formula	symmetry	system	method	remark	result	experiment
BaSrZnWO6	F-43m	-	r2SCAN meta-GGA	-	computed minimum direct band gap 3.560 eV	BaSrZnWO6 (Fm-3m): band gap 3.5 eV (powder, 295 K, diffuse reflectance)
Rh7Co	Fm-3m, cubic	-	optB86b-vdW	not the ground state	E_form 0.03 eV per atom	-
In3Ga2As4Sb	R3m	-	optB88-vdW	-	computed energy band gap 0.00 eV	-
ScBi3Se6	R3m, rhombohedral	-	rVV10	-	CBM effective mass 0.17 m_e	-
GeSi2	P3m1, trigonal	-1.2% [0001] uniaxial strain	HSE06 hybrid DFT	-	computed minimum direct band gap 1.791 eV	-
TaNi6Cd	P4/mmm, tetragonal	in the TaNi6In lattice	r2SCAN meta-GGA	-	D(E) averaged from about 0.2 eV below to about 0.2 eV above E_F 0.851 states/eV per atom	-
YAg	Pm-3m	-	HSE06 hybrid DFT	-	computed energy band gap 0.00 eV	band gap 0 eV (B2 (CsCl type), a metal, no gap)
Zr2CN	R-3m	-	DFT (PBEsol)	-	E_form -1.49 eV per atom	-
Ga2NAs	R3m, rhombohedral	under 6 GPa	PET-OMAD-S (machine-learned potential)	-	cell volume per atom 15.7 Å3/atom	-
ordered Mo0.8W0.2	P-1, triclinic	-	HSEsol	-	cell volume per atom 15.2 Å3/atom	-
ordered MgS0.2Se0.8	I4/mmm, tetragonal	biaxial ε_∥ = -1.5%, (001) plane	DFT-LDA	-	computed energy band gap 1.74 eV	-
Ba2Ca2Au4As3P	Cm, monoclinic	-	DFT (PBEsol)	-	minimum optical phonon frequency ω_min at the Γ point (imaginary modes negative) 49.44 1/cm	-